DFT results

| Compound | Space group | System | Theory | Remark | Calculated E_g [eV] | measured |
|---|---|---|---|---|---|---|
| Ir4 Ni1 Rh4 | - | (110) slab, ~11 Å thick, indexed on the ordered crystal's axes, outermost Ir replaced by Pd | HSE06 hybrid DFT | - | 0.00 | - |
| Co5 Fe1 Zr6(010) slab | Cmmm | slab thickness = 20.0 Å | HSE06 hybrid DFT | - | 0.00 | - |
| Ag3 In8 Zn1 | - | (111) slab, thickness t ≈ 11 Å | r2SCAN meta-GGA | - | 0.00 | - |
| beta-barium fluorozirconate(110) slab | - | slab thickness = 15.8 Å | BEEF-vdW | - | 6.37 | - |
| Au1 Bi2 Ca1(101) slab | P4/nmm | slab thickness = 12.6 Å | r2SCAN meta-GGA | - | 0.00 | - |
| ordered W1.5Mo1.5Al(10-10) slab | R32 | slab thickness = 4.0 Å | DFT (PBEsol) | - | 0.00 | - |
| Ba2AuP | R-3m | - | r2SCAN+D3(BJ) | - | 0.96 | - |
| caesium hexachloroosmate(IV) | Fm-3m | - | PBEsol+SOC | doubtful: so small a gap may close between the k-points | 0.10 | - |
| Bi2 I1 O4 Sc1 | P4/mmm | - | TM | - | 1.62 | - |
| ordered Hg0.5Zn0.5S(010) slab | Pmc21 | slab thickness = 6.9 Å | r2SCAN meta-GGA | - | 1.66 | - |
| PtBi2 | Pnnm | (010) surface, 10.2 Å film | HISS+SOC | - | 0.00 | bulk PtBi2 (Pa-3): band gap = 0 eV (a metal, no gap) |
| ScPdCuSn | F-43m | (110) surface, 6.8 Å film | BLYP | - | 0.00 | - |
| RhNi4 | I4/m | - | HSE06 hybrid DFT | - | 0.00 | - |
| Ag1 F8 La2 | C2/m | - | HISS | - | 0.00 | - |
| Ir2 Si2 Sr1(100) slab | I4/mmm | slab thickness = 16.4 Å | HSE06 hybrid DFT | - | 0.00 | - |
| CoSn4 | I41/acd | (110) surface, 6.5 Å film | HSE12 | - | 0.00 | - |
| In3Ga2P4Sb | R3m | - | vdW-DF3-opt2 | - | 0.00 | - |
| TiCl2 | R3m | sheet, 1 layer | PBEsol+DMFT | - | 0.65 | - |
| ordered AlAs0.6Sb0.4(11-20) slab | R3m | slab thickness = 8.3 Å | r2SCAN meta-GGA | - | 1.23 | - |
| Tl5BiSe4 | C2/m | (010) surface, 8.6 Å film | optB88-vdW | - | 1.06 | - |
| ordered CoGa0.8Al0.2(110) slab | P4/mmm | slab thickness = 8.0 Å | HSE06 hybrid DFT | - | 0.00 | - |
| plattnerite (lead(IV) oxide) | - | (100) surface, slab thickness = 7.5 Å | HSE06 hybrid DFT | - | 1.31 | bulk PbO2 (β, P42/mnm): optical gap = 1.7 eV |
| Al2Si2P3Br3 | P31m | sheet, 1 layer | GW (G₀W₀@r2SCAN) | - | 4.21 | - |
| Mo5 Ti4 | Fmmm | - | SCAN+rVV10 | - | 0.00 | - |